hafnium tin selenide HfSnSe$_4$ [Pmn2$_1$], at 20 GPa; PBE; a-axis length: 3.561 Å; b-axis length: 12.53 Å; cell parameter along the c axis: 5.618 Å; volumetric mass density: 8.121 g/cm3; average nearest-neighbour interatomic distance: 2.529 Å; average nearest-neighbor distance at the 3-coordinate Se site: 2.575 Å
tungsten molybdenum telluride WMoTe$_4$ [P$\bar{3}$m1], ε$_{biax}$ = -0.8% in the (0001) plane; rev-vdW-DF2; a-axis length: 3.507 Å; cell parameter along the c axis: 28.29 Å; volumetric mass density: 8.712 g/cm3; average nearest-neighbour interatomic distance: 2.729 Å; shortest W nearest-neighbour distance: 2.732 Å; longest W–neighbour distance in the first coordination sphere: 2.732 Å
Er-Ti-Fe-Co compound ErTiFe$_8$Co$_3$ [Imm2]; PBE; a-axis length: 4.701 Å; b-axis length: 8.393 Å; cell parameter along the c axis: 8.409 Å
bismuth iron aluminum oxide Bi$_2$FeAlO$_6$ [R3]; PBE (remark: not the ground state); a-axis length: 5.540 Å; cell parameter along the c axis: 13.85 Å; volumetric mass density: 8.076 g/cm3; average nearest-neighbour interatomic distance: 2.005 Å
CoCrS$_2$Br$_2$, sheet; PBEsol; a-axis length: 3.411 Å; b-axis length: 4.510 Å; average nearest-neighbour interatomic distance: 2.320 Å; geometric thickness (center to center of the outermost atoms): 5.491 Å
cesium hafnium zirconium iodide Cs$_4$HfZrI$_{12}$ [R$\bar{3}$m], ε$_{biax}$ = -2% in the (10$\bar{1}$0) plane; PBEsol; a-axis length: 8.213 Å; cell parameter along the c axis: 39.09 Å; volumetric mass density: 5.164 g/cm3; average nearest-neighbour interatomic distance: 3.090 Å; shortest I nearest-neighbour distance: 2.819 Å; longest I–neighbour distance in the first coordination sphere: 2.850 Å
LaVO3 [Pnma], +0.5% biaxial strain in the (001) plane; PBE; a-axis length: 5.622 Å; b-axis length: 7.923 Å; cell parameter along the c axis: 5.520 Å; volumetric mass density: 6.425 g/cm3; average nearest-neighbour interatomic distance: 2.093 Å; shortest O nearest-neighbour distance: 2.012 Å; vs measured: LaVO3 (perovskite, Pnma): a = 7.842 Å (doubled cubic or pseudocubic cell, 8 ABX3 formulas, on the paper's own axes)
L10 PtFe, at 6 GPa; PBEsol; a-axis length: 3.144 Å; cell parameter along the c axis: 2.677 Å; volumetric mass density: 15.75 g/cm3; average nearest-neighbour interatomic distance: 2.595 Å; shortest Fe nearest-neighbour distance: 2.595 Å; longest Fe–neighbour distance in the first coordination sphere: 2.677 Å; vs measured: PtFe (CuAu type (L1_0), P4/mmm) at ambient pressure: a = 2.719, c = 3.722 Å (primitive tetragonal cell, c/a = 1.369); PtFe (tetraferroplatinum, tetragonal, P4/mmm) at ambient pressure: density = 15.16 g/cm³
PbSnS3 [R3m], +0.8% biaxial strain in the (0001) plane; rev-vdW-DF2; a-axis length: 3.858 Å; cell parameter along the c axis: 28.54 Å; volumetric mass density: 5.713 g/cm3; average nearest-neighbour interatomic distance: 2.664 Å; shortest Sn nearest-neighbour distance: 2.630 Å; longest Sn–neighbour distance in the first coordination sphere: 2.683 Å; vs measured: unstrained PbSnS3 (orthorhombic, Pnma): density = 6.01 g/cm³ (calculated from X-ray cell)
Cu2S [P43212], +0.5% uniaxial strain along [110]; r²SCAN; a-axis length: 4.066 Å; cell parameter along the c axis: 10.58 Å; volumetric mass density: 6.047 g/cm3; average nearest-neighbour interatomic distance: 2.274 Å; shortest Cu nearest-neighbour distance: 2.273 Å; longest Cu–neighbour distance in the first coordination sphere: 2.733 Å; vs measured: Cu2S (tetragonal, P41212): density = 5.93 g/cm³ (quenched high-pressure form, specific gravity); unstrained Cu2S (P43212): a = 3.996, c = 11.287 Å (diffraction)
Na2AsF [P-6m2], at 5 GPa; PBEsol; a-axis length: 3.915 Å; cell parameter along the c axis: 10.64 Å; volumetric mass density: 3.292 g/cm3; average nearest-neighbour interatomic distance: 2.474 Å; mean first-shell distance at the As site: 2.340 Å
cubic STO, at 20 GPa; PBEsol; a-axis length: 3.782 Å; volumetric mass density: 5.632 g/cm3; average nearest-neighbour interatomic distance: 2.048 Å; shortest Sr nearest-neighbour distance: 2.674 Å; longest Sr–neighbour distance in the first coordination sphere: 2.674 Å; relative change in volume ΔV/V$_0$: -8.508 %; vs measured: SrTiO3 (Pm-3m) at ambient pressure: density = 5.13 g/cm³ (synthetic); SrTiO3 (cubic perovskite, Pm-3m) at ambient pressure: a = 3.91 Å
sodium lithium nickel oxide Na$_6$Li$_2$Ni$_5$O$_{10}$ [Cm]; PBE+U; a-axis length: 8.018 Å; b-axis length: 13.79 Å; cell parameter along the c axis: 5.580 Å; ∠(a, c) of the conventional cell: 111.2 °
hafnium titanium nitride HfTiN [Cmmm], ε$_{biax}$ = -1% in the (010) plane; PBE; a-axis length: 6.966 Å; b-axis length: 7.585 Å; cell parameter along the c axis: 3.120 Å; volumetric mass density: 9.684 g/cm3; average nearest-neighbour interatomic distance: 2.129 Å; shortest N nearest-neighbour distance: 2.088 Å
cubic perovskite KSnI3 [Pm-3m], at 6 GPa; r²SCAN; a-axis length: 5.778 Å; volumetric mass density: 4.635 g/cm3; average nearest-neighbour interatomic distance: 3.129 Å; shortest I nearest-neighbour distance: 2.889 Å; longest I–neighbour distance in the first coordination sphere: 2.889 Å; relative change in volume ΔV/V$_0$: -19.72 %
Ba2ZrTiO6 [P4/mmm], at 16 GPa; PBEsol; a-axis length: 3.997 Å; cell parameter along the c axis: 7.931 Å; volumetric mass density: 6.680 g/cm3; average nearest-neighbour interatomic distance: 2.121 Å; shortest Ba nearest-neighbour distance: 2.766 Å; longest Ba–neighbour distance in the first coordination sphere: 2.865 Å